First-principles data

At the BEEF-vdW level, orthorhombic LaPdInGa2 (Imm2, No. 44) shows an average volume per atom of 22.5 Å³ per atom. According to PBEsol, tetragonal ordered Hf0.5Zr0.5IrCoIn (P-4m2, No. 115) (-1.6% biaxial strain in the (001) plane) has an average in-plane stress (σxx + σyy)/2 (tensile > 0) of -2.759 GPa. In experiments on AlN (P63mc), the volume is 10.43 Å³/atom (diffraction). At the HSE12 level, cubic AlN (Fm-3m, No. 225) shows an average volume per atom of 8.1 Å³ per atom. In experiments on unstrained Ti2Cu3 (I4/mmm), the volume is 13.77 Å³/atom (diffraction). According to r²SCAN, tetragonal Ti2Cu3 (I4/mmm, No. 139) (+1% biaxial strain in the (001) plane) (remark: doubtful) has an average volume per atom of 13.7 Å³ per atom. At the PBEsol level, tetragonal LaAgGa2Al (I-4m2, No. 119) shows a c33 of 153.1 GPa, a c44 of 64.44 GPa, a Poisson's ratio (Hill) of 0.243, an aggregate compressional wave velocity VP of 4.795 km s⁻¹, a S-wave velocity of the polycrystalline material of 2.793 km s⁻¹ and a Debye temperature (elastic) of 340.5 K. According to PBEsol, monoclinic Sr3RhC3P2N (Pm, No. 6) (remark: without LO-TO splitting) has an ω_max(Γ) of 1780 1/cm. According to HSE06, monoclinic PdNi2AsTe (P2_1/m, No. 11) has a density of electronic states g(E) within roughly 0.2 eV on either side of the Fermi level of 0.351 states/eV per atom. According to HSE06, tetragonal Nb4AlSn (I422, No. 97) has a heat of formation of -0.10 eV atom⁻¹. At the HSE06 level, NaAgZn2F6 (P4/mmm) shows a computed direct band gap of 4.912 eV. According to r2SCAN+D4+SOC, monoclinic C2H12B2N2 (P2_1/c, No. 14) has a computed E_gap of 6.65 eV. At the PBEsol level, YRu2NiGa4 (R-3m) (remark: without LO-TO splitting) shows an ω_max(Γ) of 234 1/cm. According to PBEsol, tetragonal CoAuAgIn (I-4m2, No. 119) has an average volume per atom of 16.0 Å³ per atom. At the HSE06 level, tetragonal Li (I4/mmm, No. 139) shows a density of electronic states g(E) within roughly 0.4 eV on either side of the Fermi level of 0.403 states/eV per atom. According to r2SCANh, triclinic ZrSnPt2Se8 (P1, No. 1) has a computed E_gap of 1.15 eV. At the r²SCAN level, monoclinic Li3AsSSe3 (Cm, No. 8) (remark: doubtful: a label or description may not fit the structure that was computed) shows an energy difference ΔE with respect to the Cm arrangement having 50% dissimilar-atom pairs of -0.120 meV/atom. At the vdW-DF-C09 level, tetragonal RuPt2Ni2Ga5 (P4mm, No. 99) (at 4 GPa) shows a density of electronic states g(E) within roughly 0.2 eV on either side of the Fermi level of 0.423 states/eV per atom. At the r2SCAN+D3(BJ) level, orthorhombic C2H6Br5SeTa (Cmc2_1, No. 36) (+0.8% biaxial strain in the (100) plane) shows an average volume per atom of 20.1 Å³ per atom. At the HSE06 level, monoclinic SnFBr (P2_1/m, No. 11) shows a CBM effective mass of 0.29 m_0. According to MACE-MPA-0 (machine-learned potential), orthorhombic Sr2Pt3Ag4 (Fmmm, No. 69) has an average volume per atom of 21.0 Å³ per atom. According to HSE06+D3(BJ), tetragonal HgF (I4/mmm, No. 139) has a computed direct band gap of 3.474 eV. According to r²SCAN, rhombohedral Pd6Se (R-3m, No. 166) (-1% uniaxial strain along [1-100]) (remark: doubtful: the average over energy may be far from the value at the Fermi level itself, and can even change the other way) has a density of electronic states g(E) within roughly 0.2 eV on either side of the Fermi level of 0.794 states/eV per atom. At the GLLB-SC level, chalcopyrite AgGaS2 (I-42d, No. 122) shows a reciprocal of the direction-averaged inverse hole effective mass of 0.548 m_0. According to SCAN+rVV10, trigonal Sr3Sc2ZrO9 (P-3m1, No. 164) (remark: doubtful: it includes the strain energy of another functional's geometry) has a heat of formation of -3.30 eV atom⁻¹. According to v2-sregTM, orthorhombic NiGe2 (Cmce, No. 64) has a density of electronic states g(E) within roughly 0.4 eV on either side of the Fermi level of 0.372 states/eV per atom. At the WC level, B2 RhMn (remark: not the ground state) shows a total magnetic moment per atom of 0.00 μB per atom. At the PET-OMat-S (machine-learned potential) level, Ba3FeNb2O9 (P-3m1) shows an average volume per atom of 14.4 Å³ per atom. At the PBEsol level, Hf4MnCu (P4/mmm) shows a total magnetic moment per atom of 0.07 μB per atom. According to vdW-DF2, orthorhombic IrIn2BiO8 (Cmmm, No. 65) (-1.6% biaxial strain in the (001) plane) has a density of electronic states g(E) within roughly 0.4 eV on either side of the Fermi level of 0.260 states/eV per atom, a degree of spin polarisation around EF of 17.63 % and a maximum local spin moment of 0.804 μB. At the r²SCAN level, tetragonal ZrPt6Al (P4/mmm, No. 123) shows a c33 of 337.1 GPa, a c44 of 119.2 GPa, a Poisson's ratio (Hill) of 0.328, an aggregate compressional wave velocity VP of 4.620 km s⁻¹, a S-wave velocity of the polycrystalline material of 2.338 km s⁻¹ and a Debye temperature (elastic) of 312.9 K. According to HSE06, orthorhombic Cu2ZnHfS4 (Pmn2_1, No. 31) has a heat of formation of -0.94 eV atom⁻¹. At the N12-SX level, orthorhombic BN (Fmm2, No. 42) (+3% shear strain between [100] and [010]) shows a reciprocal of the direction-averaged inverse hole effective mass of 0.902 m_0. At the PBEsol+DMFT level, tetragonal CuO (P4_2/mmc, No. 131) (+3% shear strain between [001] and [100]) shows a largest screened d-shell local moment in the paramagnetic phase of 0.832 μB and a largest unscreened (instantaneous) d-shell local moment of 0.937 μB.